Calculated properties

When LaMgGa$_3$ (space group I$\bar{4}$m2) is calculated with r2SCAN, the formation enthalpy is -0.56 eV atom⁻¹.

We ran r2SCAN on HfF4 (space group C2/c) and found that its formation enthalpy is -4.11 eV atom⁻¹. In experiments on it, the formation enthalpy is -1931.8 kJ/mol (298 K).

We ran rev-vdW-DF2 on Bi$_3$Se$_4$ (space group R$\bar{3}$m) and found that its formation enthalpy is -0.31 eV atom⁻¹. As measured, Bi3Se4 (R-3m) has a formation enthalpy of -204.5 kJ/mol (powder, 298 K, EMF of concentration cells).

When Cu$_2$TiTe$_3$ (space group C2/m) is calculated with r²SCAN+rVV10, the formation enthalpy is -0.48 eV atom⁻¹.

We ran r2SCAN on BiIrO$_4$ (space group C2/c) and found that its formation enthalpy is -1.04 eV atom⁻¹.

We ran r²SCAN+rVV10 on Sc10Sb3Te3 (space group P-62m) and found that its formation enthalpy is -0.97 eV atom⁻¹.

When CeCuAsH (space group P4/nmm) is calculated with r2SCAN, the formation enthalpy is -0.87 eV atom⁻¹.

When CaMgBi (space group I4/mmm) is calculated with r²SCAN+rVV10, the formation enthalpy is -0.73 eV atom⁻¹.

We ran r²SCAN+rVV10 on BaSbBr (space group P2$_1$/m) and found that its formation enthalpy is -1.76 eV atom⁻¹.

When CdPtRh2O6 (space group Cmmm) is calculated with r2SCAN, the formation enthalpy is -0.96 eV atom⁻¹.

When Fe$_6$Ga$_2$B (space group Fm$\bar{3}$m) is calculated with r2SCAN, the formation enthalpy is -0.02 eV atom⁻¹.

We ran r2SCAN on Fe$_3$TiO$_8$ (space group Immm) and found that its formation enthalpy is -1.86 eV atom⁻¹.

When tin(II) monofluorophosphate (SnPO$_3$F) (space group P2$_1$/c) is calculated with r²SCAN+rVV10, the formation enthalpy is -2.28 eV atom⁻¹.

We ran r2SCAN on Zr$_3$VFe$_8$ (space group R3m) and found that its formation enthalpy is -0.14 eV atom⁻¹.

When Zn$_2$TeS (space group I$\bar{4}$2d) is calculated with r2SCAN, the formation enthalpy is -0.74 eV atom⁻¹.

We ran PBEsol on W$_3$B$_2$ (space group Cmmm) and found that its formation enthalpy is -0.33 eV atom⁻¹.